Computed values

Compound, Symmetry, System, Functional, Remark, IP [eV], experiment
CdHgSeTe, R3m, "(11-20) surface, 8.9 Å film", DFT (LDA), -, 5.49, -
In₂PbF₄ (indium lead fluoride), I4/mmm, "2D slab, 3L", hybrid DFT (HSE06), -, 4.74, -
Pb₂STe, C2/m, "(001) face, film 21.5 angstroms in thickness", hybrid DFT (HSE06), -, 4.33, -
Na₆AsBi, P6̄m2, "(112̄0) face, film 7.9 angstroms in thickness", DFT (r2SCAN), -, 3.50, -
Cu₂HgSiS₂Se₂, Fmm2, "(110) face, film 11.1 angstroms in thickness", DFT-PBEsol, -, 5.52, -
CdInPS, R3m, "(112̄0) face, film 4.1 angstroms in thickness", TASK, -, 5.95, -
double perovskite Ba₂CdTeO₆, -, "(110) face, film 8.8 angstroms in thickness", hybrid DFT (HSE06), -, 6.65, -
CaHgBr2, R-3m, "(11-20) surface, 14.5 Å film", HSE12s+SOC, doubtful: the result may owe much to the strain of another method's geometry, 4.80, -
NaMg₂AlSe₄ (sodium magnesium aluminum selenide), I4̄2m, "(100) face, film 9.4 angstroms in thickness", BLYP+D3, -, 5.02, -
Hg₂As₃Br, C2/c, "(110) face, film 12.1 angstroms in thickness", r²SCAN+D3(BJ), -, 5.76, -
Ga₃AlAs₃Sb, R3m, "(112̄0) face, film 10.2 angstroms in thickness", DFT (r2SCAN), -, 5.07, -
SrIn₂SnO₆ (strontium indium tin oxide), -, "(112̄0) slab, roughly 11 angstroms thick, using the ordered phase's crystallographic axes, outermost oxygen atoms replaced by sulfur", DFT-PBEsol, -, 6.45, -
Cs₂K₂HgSb₂ (cesium potassium mercury antimonide), R3̄m, "(112̄0) face, film 12.2 angstroms in thickness", DFT-PBEsol, -, 2.82, -
Ba2Hf3O8, C2/m, "(110) surface, 11.4 Å film", hybrid DFT (HSE06), -, 5.86, -
YScCu₂O₄ (yttrium scandium copper oxide), P3̄m1, "(112̄0) face, film 8.4 angstroms in thickness", hybrid DFT (HSE06), -, 4.75, -
YFeF6, Fm-3m, "(001) surface, 8.2 Å film", hybrid DFT (HSE06), -, 10.09, -
CrTe2I, C2/m, "sheet, 2 layers", DFT (LDA), -, 5.25, -
Y₂SSe₂, Immm, "(010) face, film 5.6 angstroms in thickness", hybrid DFT (HSE06), -, 6.26, -
hexagonal LaH3O3, P63/m, "(0001) surface, 3.8 Å film", DFT-PBEsol, -, 6.01, -
AuSnSbTe3, P21/m, "(010) surface, 4.3 Å film", HISS, -, 5.33, -
Fr₂Se (francium selenide), -, "(110) slab, roughly 15 angstroms thick", TM, -, 3.03, -
SrCuS₂ (strontium copper sulfide), Cmcm, "(001) face, film 4.5 angstroms in thickness", hybrid DFT (HSE06), -, 5.64, -
Li4UO5, I4/m, "(110) surface, 18.9 Å film", PBEsol+SOC, -, 5.17, -
ZrSe₂ (zirconium(IV) selenide), P6₃mc, "2D slab, 2L", DFT (LDA), doubtful, 5.66, "ZrSe2 (P-3m1): ionisation energy 6.12 eV (single crystal, (001) face, photoemission)"
MgCdS₂ (magnesium cadmium sulfide), Pna2₁, "(100) face, film 7.1 angstroms in thickness", DFT-PBEsol, -, 6.28, -
RbAgF₂ (rubidium silver fluoride), R3̄m, "(112̄0) face, film 12.3 angstroms in thickness", HSEsol+SOC, -, 5.91, -
ZnSe (zinc(II) selenide), R3m, "(112̄0) face, film 10.0 angstroms in thickness", mBEEF, -, 6.20, ZnSe (F-43m): ionisation energy 6.82 eV (vacuum-cleaved surface)
SnTe2, Pa-3, "(110) surface, 10.6 Å film", DFT (r2SCAN), -, 4.29, -
KAuC₂ (potassium gold carbide), P4/mmm, "(110) face, film 14.9 angstroms in thickness", optB88-vdW, -, 5.17, -
InNiO3, Pnma, "(001) surface, 5.1 Å film", DFT (r2SCAN), -, 6.19, -
CaAs2, P21/m, "(010) surface, 5.7 Å film", HLE17, -, 4.65, -
Sr₂SnS₃ (strontium tin sulfide), C2/c, "(001) face, film 15.9 angstroms in thickness", DFT-PBEsol, -, 3.59, -